First-principles data

[MS1] Cd₄Br₅Cl₃ (space group Pm) (remark: doubtful: it includes the strain energy of another functional's geometry): formation energy per atom = -1.0 eV per atom
[HSE06] AlNi₆Hf (space group P4/mmm): electronic density of states near the Fermi level (within about 0.2 eV) = 0.487 states/eV per atom
[HSE06] Hf₃C₂N (space group P3̄m1), +5.4% shear deformation between [0001] and [11̄00]: calculated electronic band gap = 0.0 eV
[PBEsol] Ga₃Ni₃Ru₂FeMn₃ (space group Imm2): calculated electronic band gap = 0.0 eV
[LDA] GeSi4C5 (space group R3m): hole eff. mass (directional harmonic avg.) = 0.527 mₑ
[PBEsol] K₂Rb₂SeS (space group Pmn2₁), (010)-plane biaxial strain: +0.5%: energy difference ΔE with respect to the unstrained lattice = 0.193 meV per atom, mean in-plane stress (negative in compression) = 0.184 GPa
[HSE06] In₂PtCa (space group Cmcm): calculated electronic band gap = 0.0 eV; vs measured: band gap 0 eV (metallic, no gap)
[PBEsol] In3P2As (space group I-4m2): volume = 26 Å³/atom